Formula, Space group, Case, Functional, Remark, Result, experiment
SiNF, Pmn2₁, -, HSE06 hybrid DFT, -, calculated E_gap 6.86 eV, -
GdCoAl₄, Pmma, -, r2SCAN meta-GGA, -, net magnetization 0.00 μB per atom, -
pyrite-type PtSb₂, Pa-3, -, r²SCAN+rVV10, -, average volume per atom 22.6 A^3/atom, volume 22.28 Å³/atom (diffraction)
Ta₅Mo₁₁, P4/mmm, -, r2SCAN meta-GGA, -, density 12.50 g/cm³; signed distance to the hull of all other phases (positive above) 1 meV/atom; atomisation energy per atom 6.53 eV/atom; total DOS at the Fermi energy 0.42 per eV per atom, -
Ba₅Y₂Al₂ZrO₁₃, P6₃/mmc, -, "diffusion Monte Carlo on cohesion (with LDA's fixed nodes, against r²SCAN)", -, DMC correction to E_coh 0.01 eV/atom, -
perovskite MnVO3, Pnma, -, G0W0 from HSE06, -, minimum spin-conserving direct band gap (HSE06+G0W0) 1.67 eV; CBM spin splitting ΔE_CBM (G₀W₀/HSE06) 0.00 eV; HSE06+G0W0 band gap 1.66 eV; valence band edge spin splitting (HSE06+G0W0) 0.00 eV, -
BaCaMgP2, Cmc21, -, r2SCAN meta-GGA, -, K_0 47 GPa, -
Ca₂TiO₄, I4/mmm, -, AFQMC on cohesion (against r²SCAN), -, ΔE_coh (AFQMC − DFT) -0.21 eV/atom, -
Sc₂Cu₂In, P4/mbm, -, r²SCAN+rVV10, -, net magnetization 0.00 μB per atom, -
MnFe₄, Fmmm, (111) face, r2SCAN meta-GGA, -, surface energy 2.33 J/m2, -
Sc3SiTe2, C2/m, (131) surface, r²SCAN+rVV10, -, surface energy 0.73 J/m2, -
Mg3Ni3MnO8, R-3m, -, r²SCAN+U, -, average volume per atom 9.7 A^3/atom, -
wurtzite BP, -, -, DD-RSH-CAM, -, calculated E_gap 1.75 eV, "BP (zinc blende, F-43m): band gap 1.97 eV (single crystal, 298 K, indirect, electroluminescence)"
PrCoSi, P4/nmm, -, r2SCAN meta-GGA, 4f moments left out, "largest site-resolved magnetic moment 0.85 μB; J_s 0.00 T; magnitude of the spin polarisation of the Fermi-level density of states 0.00 %; lowest energy among non-FM spin configurations, referenced to FM -9 meV per magnetic atom", -
Mo₂FeB₂, P4/mbm, (211) face, r2SCAN meta-GGA, -, work function Φ 4.48 eV, -
Na5AgO4F2, C2/m, no spin, r2SCAN meta-GGA, -, average volume per atom 12.6 A^3/atom, -
SbSOF₉, Pnma, -, r²SCAN+rVV10, -, density 3.24 g/cm³; signed distance to the hull of all other phases (positive above) 36 meV/atom; atomisation energy per atom 3.49 eV/atom, -
MgVO3, Cmcm, (101) surface, r2SCAN meta-GGA, -, surface energy 0.88 J/m2, -
CaBO2(OH), P21/c, -, r2SCAN meta-GGA, -, average volume per atom 10.6 A^3/atom, volume 10.61 Å³/atom (diffraction)
VTc₂Ge, Fm-3m, -, r2SCAN meta-GGA, -, E_f -0.37 eV/atom, -
C54 TiGe₂, Fddd, (111) face, r2SCAN meta-GGA, -, surface energy 1.26 J/m2, -
Fe₃Zn₄, P6₃/m, -, r2SCAN meta-GGA, -, net magnetization 1.11 μB per atom, -
C40 TaSi₂, P6₄22, -, the RPA on a reaction (on r²SCAN's orbitals), -, exothermicity of N₂ uptake (RPA) 3.82 eV per molecule, -
NiPtSi₂, P2₁/m, -, the RPA on the bulk modulus (on r²SCAN's orbitals), -, B_0 (RPA) 186 GPa, -